Within BEEF-vdW, CeRu4P12 [Im-3] is found to have a volume per atom of 16 Å³/atom.
Within revPBE, delta-cesium tin iodide is found to have a formation energy from the elements of -1.0 eV/atom.
Th3P4-type La<sub>3</sub>S<sub>4</sub> was studied in r²SCANh, where its second-order elastic constant C<sub>33</sub> equals 106 GPa, its second-order elastic constant C<sub>44</sub> equals 26.7 GPa and its second-order elastic constant C<sub>66</sub> equals 26.7 GPa.
cubic Li<sub>2</sub>Pd<sub>3</sub>B [P4<sub>3</sub>32] was studied in r²SCAN+D3, where its formation energy from the elements equals -0.5 eV/atom.
Experimentally, BiSeI (Pnma) has a band gap of 1.31 eV (single crystal, optical measurement). Within revPBE+D3, orthorhombic bismuth selenoiodide [Pnma] is found to have a calculated band gap of 1.5 eV.
In experiments on Li2In2SiS6 (Cc), a = 12.074, b = 7.022, c = 12.08 Å (single crystal, 296 K, single-crystal diffraction, on the paper's own axes). Within AM05, monoclinic Li<sub>2</sub>In<sub>2</sub>SiS<sub>6</sub> [Cc] is found to have a lattice parameter a of 12.133 Å, a b lattice parameter of 7.107 Å, a c-axis lattice parameter of 12.112 Å and a β of 109.96 °.
When Ag2CrO4 (Pnma) is measured, a = 10.063, b = 7.029, c = 5.54 Å (on the paper's own axes). Within PBEsol, orthorhombic silver chromate is found to have a lattice parameter a of 9.916 Å, a b lattice parameter of 6.873 Å and a c-axis lattice parameter of 5.483 Å.
In the lab, V3Sn (Pm-3n) shows a volume of 15.39 Å³/atom (diffraction). Within PBE, A15 V<sub>3</sub>Sn is found to have a volume per atom of 15 Å³/atom.